According to HSE, SnGeO2 (P4/nmm) has a calculated band gap of 1.25 eV.

According to GGA-PBEsol, cristobalite-type BPO$_4$ (I$\bar{4}$) has a calculated band gap of 7.31 eV.

According to optB88-vdW, rhombohedral potassium lithium niobium oxide (KLiNb$_2$O$_6$) (R3) has a calculated band gap of 2.77 eV.

At the HSE06@PBE level, CsI (Fm-3m) (-3% biaxial strain in the (001) plane) shows a calculated band gap of 5.02 eV. Experimentally, CsI (Pm-3m) has a band gap of 6.14 eV (at 9 K, by three-photon spectroscopy, on a single crystal).

According to r2SCANh, trigonal copper indium gallium oxide (Cu$_2$InGaO$_4$) (P$\bar{3}$m1) has a calculated band gap of 1.37 eV.

At the HSE06@PBE level, rhombohedral LiSbS$_3$ (R3c) shows a calculated band gap of 1.00 eV.

At the GGA-PBEsol level, hexagonal intermetallic NaZn$_2$ (P6/mmm) (at 16 GPa) shows a calculated band gap of 0.00 eV.

At the GGA-PBE level, tetragonal strontium lead titanium oxide (SrPbTi$_2$O$_6$) (P4/mmm) (-0.75% biaxial strain in the (001) plane) shows a calculated band gap of 1.94 eV. In the lab, Pb0.5Sr0.5TiO3 (alloy) shows an optical gap of 3.55 eV (film).

According to GGA-PBE, LuNbO4 (P-4m2) has a calculated band gap of 1.49 eV.

According to DFT-LDA, MgGaB2C2 (Pmm2) (on the lattice of MgAlB2C2) has a calculated band gap of 0.00 eV.

According to GGA-PBEsol, tetragonal lead hafnium tin oxide (Pb$_2$HfSnO$_6$) (P4/mmm) has a calculated band gap of 2.24 eV.

At the HSE06@PBE level, monoclinic SnGeSeTe (Pm) (+1.6% uniaxial strain along [010], other dimensions held) shows a calculated band gap of 0.80 eV.

According to WC, Na2HgSiO4 (C2221) has a calculated band gap of 1.57 eV.

At the rSCAN level, trigonal tungsten molybdenum nitride (W$_3$MoN$_4$) (P3m1) shows a calculated band gap of 0.00 eV.

According to PBE+D3(BJ), hexagonal ReMoS$_2$Se$_2$ (P$\bar{6}$m2) (+1% biaxial strain in the (0001) plane) has a calculated band gap of 0.00 eV.

At the GGA-PBE level, RbLi6BiO6 (R-3m) shows a calculated band gap of 1.50 eV.

At the GGA-PBE level, orthorhombic gold tin antimonide (AuSn$_8$Sb) (C222) (-1.5% biaxial strain in the (001) plane) shows a calculated band gap of 0.00 eV.

According to DFT-LDA, orthorhombic AlInPSb (Pmm2) (remark: doubtful: the gap is so narrow that the bands may be crossed or inverted) has a calculated band gap of 0.06 eV.

At the HSE06@PBE level, Ge2SiN4 (Cc) shows a calculated band gap of 4.10 eV.

According to r²SCAN, hexagonal barium strontium manganese oxide (BaSrMn$_2$O$_6$) (P$\bar{6}$m2) (+2.4% uniaxial strain along [1-100], other dimensions held) (remark: not the ground state) has a calculated band gap of 1.22 eV.

According to WC, cubic cesium palladium chloride (Cs$_2$PdCl$_6$) (Fm$\bar{3}$m) has a calculated band gap of 1.42 eV.

At the GGA-PBEsol level, C14 Laves phase NbFe2 (P63/mmc) (-4.5% biaxial strain in the (0001) plane, other dimensions held) shows a calculated band gap of 0.00 eV.

At the GLLB-SC level, ordered Ga0.25In0.25Al0.5N (P4/mmm, tetragonal) (at a pressure of 2 GPa) shows a calculated band gap of 2.44 eV.

At the PBE+D3(BJ) level, orthorhombic cadmium indium aluminum oxide (CdInAlO$_4$) (Imma) shows a calculated band gap of 1.39 eV.